Calculated properties

At the MS-B86bl level, Na2CsP in No. 160 shows a mean atomic volume of 36.8 Å^3/atom. At the GGA-PBEsol level, AlCoSi in No. 216 shows a mean atomic volume of 13.5 Å^3/atom. According to GGA-PBEsol, Mg3RhGa2 in Immm (+2% uniaxial strain along [100]) has a mean atomic volume of 17.8 Å^3/atom. In experiments on Ga2CdTe4 (I-4), the volume is 31.32 Å³/atom (diffraction). At the PET-OMat-S (machine-learned potential) level, defect chalcopyrite Ga2CdTe4 shows a mean atomic volume of 33.8 Å^3/atom. According to LAK, Li2KSeCl in No. 107 has a mean atomic volume of 23.1 Å^3/atom. According to PET-OMAD-S (machine-learned potential), AgBa2O2Br in No. 166 has a mean atomic volume of 26.5 Å^3/atom. At the r²SCAN level, Ru2LaSi2N in No. 139 shows a mean atomic volume of 16.0 Å^3/atom. According to HSE, In2Al2NP3 in Pmm2 has a mean atomic volume of 19.9 Å^3/atom. According to GGA-PBEsol, CdTl4Sb4Se in R3m has a mean atomic volume of 35.1 Å^3/atom. At the HSE level, ordered Hf0.5Ti0.5Nb4 in No. 65 (biaxially strained by +4.5% in the (010) plane) shows a mean atomic volume of 18.7 Å^3/atom. According to r²SCAN, Zn2Mg2STe3 in No. 6 has a mean atomic volume of 28.5 Å^3/atom. As measured, ZrGeO4 (I41/a) at ambient pressure has a volume of 10.41 Å³/atom (diffraction). According to N12, ZrGeO4 in No. 65 (at 2 gigapascals) has a mean atomic volume of 10.8 Å^3/atom.